crystal & symmetry & theory & shear modulus [GPa] & Young's modulus [GPa] & experiment \\
\hline
Ca2Zn12Al5 & R-3m & DFT-LDA & 45 & 115 & - \\
Pt2BaP3 & P21/c, No. 14 & r2SCAN+rVV10 & 35 & 95 & - \\
InCu2BS4 & I-42m, No. 121 & DFT (r2SCAN) & 40 & 106 & - \\
HfMgO3 & R-3, No. 148 & r2SCAN+rVV10 & 84 & 214 & - \\
TmIn2Sn & P4/mmm & DFT (r2SCAN) & 21 & 58 & - \\
diamond-cubic Ge & - & r2SCAN+rVV10 & 55 & 133 & shear modulus 55.3 GPa, Young's modulus 133 GPa (polycrystal, 298 K) \\
Nb3Se4 & P63/m, No. 176 & DFT (PBEsol) & 50 & 125 & - \\
MnPb31Se32 & Pm-3m, No. 221 & r2SCAN+rVV10 & 30 & 77 & - \\
Sb4Se2S & R-3m, No. 166 & r2SCAN+D4 & 19 & 48 & - \\
ZrGeSb & P4/nmm & r2SCAN+rVV10 & 82 & 197 & - \\
CaMnC2O6 & R-3, No. 148 & r2SCAN+rVV10 & 39 & 104 & - \\
InPd7Si2 & I4/mmm, No. 139 & DFT (r2SCAN) & 55 & 148 & - \\
ZnNi2Tb2 & Immm, No. 71 & DFT (r2SCAN) & 34 & 90 & - \\
Y2FeAl4Ge2 & I4/mmm & DFT (r2SCAN) & 65 & 158 & - \\
PtMg2 & Fd-3m, No. 227 & DFT (r2SCAN) & 34 & 90 & - \\
IrBi3O7 & Cmcm, No. 63 & DFT (r2SCAN) & 66 & 174 & - \\
OsYSr2O6 & P21/c, No. 14 & DFT (r2SCAN) & 73 & 189 & - \\
CuTi4O2 & P-3m1, No. 164 & DFT (r2SCAN) & 94 & 239 & - \\
AlZr4C2 & Cmcm, No. 63 & DFT (PBEsol) & 97 & 241 & - \\
MnCeSr2O6 & P21/c, No. 14 & DFT (r2SCAN) & 64 & 168 & - \\
Ga16Ru7Zr6 & Fm-3m, No. 225 & DFT (r2SCAN) & 64 & 168 & - \\
Fe9Nb2Zr & P3m1, No. 156 & DFT (r2SCAN) & 87 & 220 & - \\
SnPt2Y & P63/mmc, No. 194 & r2SCAN+rVV10 & 57 & 152 & - \\
L12 Fe3Ge & - & DFT (r2SCAN) & 74 & 194 & - \\